Crystal, Space group, System, experimental value, Theory, Remark, Result
AgCuGa2O4, P-6m2, -, -, DFT-PBEsol, doubtful, mean electronic relative permittivity 6.129; long-wavelength refractive index (mean over directions) 2.476
ScY4N5, I4/m, -, -, TASK, -, computed smallest direct gap 1.504 eV
AgCu2I4, P-42m, "(001) biaxial strain, ε = -1.2%", -, DFT-r2SCAN, -, lattice constant a 5.915 Å; lattice constant c 6.471 Å; density 5.446 g/cm³; mean distance to the nearest neighbour 2.616 Å; shortest distance from Ag to its first shell of neighbours 2.792 Å; longest distance from Ag to its first shell of neighbours 2.792 Å
ScTiNi4Al2, P4/mmm, -, -, DFT-HSE06, -, computed band gap 0.0 eV
FePb2, P4_2/mnm, -, -, DFT-r2SCAN, not the ground state, density of states within about 0.2 eV of the Fermi level 0.506 states/eV per atom; spin polarisation near the Fermi level -14.97 %; largest spin moment on one atom 2.861 μB
LiSe5S3, P1, -, -, BEEF-vdW, doubtful: this method may have relaxed the cell to another structure than the given one, volume 26 Å³ per atom
NiCuAl2, P-6m2, -, -, DFT-PBEsol, -, elastic constant C13 94.38 GPa; elastic constant C33 290.4 GPa; elastic constant C44 81.28 GPa; Drude plasma energy (mean over directions) 6.111 eV; Drude plasma energy (in the basal plane) 5.450 eV; Drude plasma energy (along c) 7.254 eV
LaRu2SiAs, I4mm, "(001) biaxial strain, ε = +1%", -, PET-MAD-S 1.6 (machine-learned potential), -, lowest optical phonon at the zone centre (negative if imaginary) 95.38 cm⁻¹
NiAlGe, F-43m, 4 GPa, -, DFT-r2SCAN, -, lattice constant a 5.539 Å; density 6.187 g/cm³; mean distance to the nearest neighbour 2.399 Å; shortest distance from Al to its first shell of neighbours 2.399 Å; longest distance from Al to its first shell of neighbours 2.399 Å; change in volume -2.716 %
Sb2Se2Te, R3m, -, "a = 4.112, c = 29.495 Å (diffraction)", rev-vdW-DF2, -, lattice constant a 4.151 Å; lattice constant c 29.10 Å; density 6.071 g/cm³; mean distance to the nearest neighbour 2.932 Å; shortest distance from Sb to its first shell of neighbours 2.845 Å; longest distance from Sb to its first shell of neighbours 3.042 Å
Hf3Ag2AuZn6, Immm, -, -, PET-OMat-S (machine-learned potential), -, volume 17 Å³ per atom
CrB-type titanium monoboride, -, -, "TiB (Pnma): Debye temperature = 662 K (calorimetric, traces of TiB2, low-temperature specific heat); TiB (phase not stated): Young's modulus = 371 GPa (reinforcing phase in titanium alloy)", PET-OMAD-S (machine-learned potential), -, shear modulus (Hill average) 159.7 GPa; Young's modulus (Hill average) 372.5 GPa; Poisson's ratio (Hill average) 0.166; longitudinal speed of sound in a polycrystal 9.227 km/s; transverse speed of sound in a polycrystal 5.838 km/s; elastic Debye temperature 876.1 K
Ra2SrSe3, Immm, -, -, DFT-r2SCAN, -, highest zone-centre vibration of the computed cell 141.2 cm⁻¹
RbTlCuAuI4, C2, -0.5% [100] uniaxial strain, -, DFT-PBEsol, -, lowest optical phonon at the zone centre (negative if imaginary) 19.62 cm⁻¹
hexagonal-diamond germanium, -, +1% [1-100] uniaxial strain, "unstrained Ge (Fd-3m): volume = 22.63 Å³/atom (298 K, diffraction)", MACE-MPA-0 (machine-learned potential), -, volume 24 Å³ per atom
In2Al2Te5S, Cm, -, -, HSE06+D3(BJ), doubtful: the cell and its end members may not have kept one structure, energy of mixing from InAlS3 and InAlTe3 in the C2/m structure 19.73 meV/atom
MoCoPt2, Cmcm, -, -, DFT-PBEsol, -, bulk modulus 287 GPa
Rb2Cs2HgP2, R-3m, -, -, DFT-PBEsol, doubtful, mean electronic relative permittivity 5.294; mean lattice thermal conductivity at 300 K 0.605 W/(m K); lattice thermal conductivity across the c axis at 300 K 0.617 W/(m K); lattice thermal conductivity along the c axis at 300 K 0.582 W/(m K); mean lattice thermal conductivity at 300 K with a single isotope of each element 0.606 W/(m K); long-wavelength refractive index (mean over directions) 2.301
Ag3CuAl2, P3m1, -, -, DFT-HSE06, -, computed band gap 0.0 eV
ScHOSe, P2_1/m, -, -, DFT-PBEsol, -, formation energy -1.9 eV per atom
WPd3, I4/mmm, -1% [110] uniaxial strain, -, TM, -, volume 15 Å³ per atom
NbF4 (niobium(IV) fluoride), I4/mmm, "uniaxial ε_[100] = +2%, ε⊥ = 0", -, r2SCAN+rVV10, -, "density of states within about 0.2 eV of the Fermi level 0.384 states/eV per atom; energy relative to the unstrained cell 4.556 meV/atom; uniaxial stress, positive in tension 5.619 GPa"
Zr3TiO8, P-43m, "(001) biaxial strain, ε = -1.6%", -, AM05, -, computed smallest direct gap 3.448 eV
InGeTe2, R-3m, -0.5% [1-100] uniaxial strain, -, vdW-DF3-opt1, -, density of states within about 0.2 eV of the Fermi level 0.429 states/eV per atom; mean Fermi velocity 7.264 10⁵ m/s